First-principles data

Q: What does PET-OMAD-S (machine-learned potential) give for tetragonal Ca2ZnO2Cl2 (#139) (at 5 GPa)?
A: The volume per atom is 15.0 Å³ per atom.

Q: What does HSE03 give for monoclinic BiAsSb6Se12 (#6) (+1% biaxial strain in the (001) plane) (remark: doubtful: the gap is so narrow that the bands may be crossed or inverted)?
A: The theoretical minimum vertical band gap is 0.033 eV.

Task: estimate the MACE-MPA-0 (machine-learned potential) result for Ge2BiGaTe5 (P3m1) (P3m1 order with 40% unlike pairs) (remark: doubtful: it includes the strain energy of another functional's geometry).
Answer: E_rel (reference: P3m1 ordering, 20% unlike pairs) 1.933 meV/atom

Task: estimate the GLLB-SC result for rhombohedral BiAlO3 (-2.4% uniaxial strain along [0001]).
Answer: electron band mass 0.44 mₑ

Task: estimate the MACE-MPA-0 (machine-learned potential) result for Cs2AgBiCl6 double perovskite (Fm-3m) (remark: without LO-TO splitting).
Answer: highest phonon wavenumber at q = 0 (without LO–TO splitting) 259 cm⁻¹
Experiment gives it a highest zone-centre phonon of 282 cm⁻¹ (powder, Raman).

Task: estimate the SevenNet-0 (machine-learned potential) result for tetragonal CaSn2ZnO4 (#99) (remark: doubtful: it includes the strain energy of another functional's geometry).
Answer: ΔEf -1.62 eV per atom

Task: estimate the GFN1-xTB (tight binding) result for 2H-WSe2 (#194) (-1.2% biaxial strain in the (0001) plane) (remark: without LO-TO splitting).
Answer: highest phonon wavenumber at q = 0 (without LO–TO splitting) 315 cm⁻¹
Measurements on unstrained WSe2 (P63/mmc) find a highest zone-centre phonon of 310 cm⁻¹ (resonant Raman scattering).

Task: estimate the PBE result for BaSc2ZrS4 (C2/m) (-0.75% biaxial strain in the (001) plane).
Answer: volume per atom 22.3 Å³ per atom